First-principles data

Calculations on Pb substituting for Sr in SrPdF4 (I4/mcm) (1 in 4) with WC yield a calculated maximum bandgap in the neighbourhood of the Fermi energy of 2.176 eV and a calculated gap between the highest occupied and lowest unoccupied levels of 1.181 eV.

Calculations on a Bi-on-Hg substitution (BiHg) in HgSe$_{2}$Zn (I$\bar{4}$2d) (1 in every 10 substituted) with PBEsol yield a calculated maximum bandgap in the neighbourhood of the Fermi energy of 0.402 eV and a calculated gap between the highest occupied and lowest unoccupied levels of 0.000 eV.

Calculations on LiAlPb2O6 (R3) with M06-2X yield a calculated maximum bandgap in the neighbourhood of the Fermi energy of 4.996 eV and a calculated gap between the highest occupied and lowest unoccupied levels of 4.996 eV.

With r²SCAN, we obtain for a neutral O vacancy (site 1 of 3) in Ti2N2O (P1) (30-atom cell) a calculated maximum bandgap in the neighbourhood of the Fermi energy of 1.104 eV and a calculated gap between the highest occupied and lowest unoccupied levels of 0.112 eV.

Calculations on a Pb-on-Cu substitution (PbCu) in wurtzite-stannite copper zinc silicon sulfide (1 in every 8 substituted) with LDA yield a calculated maximum bandgap in the neighbourhood of the Fermi energy of 1.016 eV and a calculated gap between the highest occupied and lowest unoccupied levels of 0.000 eV. In experiments on undoped Cu2ZnSiS4 (orthorhombic, wurtzite-derived, Pmn21), the band gap is 3.04 eV.

Calculations on a neutral In vacancy (VIn) (site 8 of 8) in In$_{8}$S$_{3}$Se$_{4}$Te (Pm) (32 atoms per supercell) with r2SCAN+rVV10 yield a calculated maximum bandgap in the neighbourhood of the Fermi energy of 1.011 eV and a calculated gap between the highest occupied and lowest unoccupied levels of 0.000 eV.

With HISS, we obtain for a F-on-N substitution (FN) in pyrite-type GeN$_{2}$ (Pa$\bar{3}$) (1 in every 16 substituted) a calculated maximum bandgap in the neighbourhood of the Fermi energy of 4.191 eV and a calculated gap between the highest occupied and lowest unoccupied levels of 4.191 eV.

With PBEsol0, we obtain for HgS$_{2}$TeZn$_{2}$ (P3m1) a calculated maximum bandgap in the neighbourhood of the Fermi energy of 0.689 eV and a calculated gap between the highest occupied and lowest unoccupied levels of 0.689 eV.

Calculations on a neutral Te vacancy (VTe) (next to 4 Mg) in Cd$_{3}$Mg$_{2}$Se$_{2}$Te$_{3}$ (Imm2) (30 atoms per supercell) with HSEsol yield a calculated maximum bandgap in the neighbourhood of the Fermi energy of 1.210 eV and a calculated gap between the highest occupied and lowest unoccupied levels of 1.210 eV.

With PBEsol, we obtain for Se substituting for P in In2Al2PAs3 (P-4m2) (1 in 4) a calculated maximum bandgap in the neighbourhood of the Fermi energy of 0.703 eV and a calculated gap between the highest occupied and lowest unoccupied levels of 0.000 eV.

With HSE06, we obtain for Sn3PtS4Se4 (P3m1) a calculated maximum bandgap in the neighbourhood of the Fermi energy of 0.801 eV and a calculated gap between the highest occupied and lowest unoccupied levels of 0.801 eV.

Calculations on InGa3PAs3 (R3m) with AK13 yield a calculated maximum bandgap in the neighbourhood of the Fermi energy of 0.910 eV and a calculated gap between the highest occupied and lowest unoccupied levels of 0.910 eV.

With r²SCAN, we obtain for a neutral Cr vacancy in MgMnCr4Se8 (F-43m) (28-atom cell) a calculated maximum bandgap in the neighbourhood of the Fermi energy of 0.252 eV and a calculated gap between the highest occupied and lowest unoccupied levels of 0.000 eV.

With TM, we obtain for an Ag-on-Cu substitution (AgCu) in CuFHO (P2$_{1}$/c) (1 in every 8 substituted) (remark: doubtful: the moment doesn't fit the electron count, so bands are partly filled on this k-mesh) a calculated maximum bandgap in the neighbourhood of the Fermi energy of 1.488 eV and a calculated gap between the highest occupied and lowest unoccupied levels of 0.000 eV.

Calculations on PbTe$_{3}$Tl$_{4}$ (I4/mcm) with r²SCAN yield a calculated maximum bandgap in the neighbourhood of the Fermi energy of 0.436 eV and a calculated gap between the highest occupied and lowest unoccupied levels of 0.436 eV. Experimentally, it has a band gap of 0.19 eV (tetragonal, single crystal, ellipsometry / UV-vis diffuse reflectance).

With HSE06, we obtain for a vanadium-on-Zr substitution in GaNi$_{2}$SbZr$_{2}$ (Fdd2) (1 in every 8 substituted) a calculated maximum bandgap in the neighbourhood of the Fermi energy of 0.683 eV and a calculated gap between the highest occupied and lowest unoccupied levels of 0.000 eV.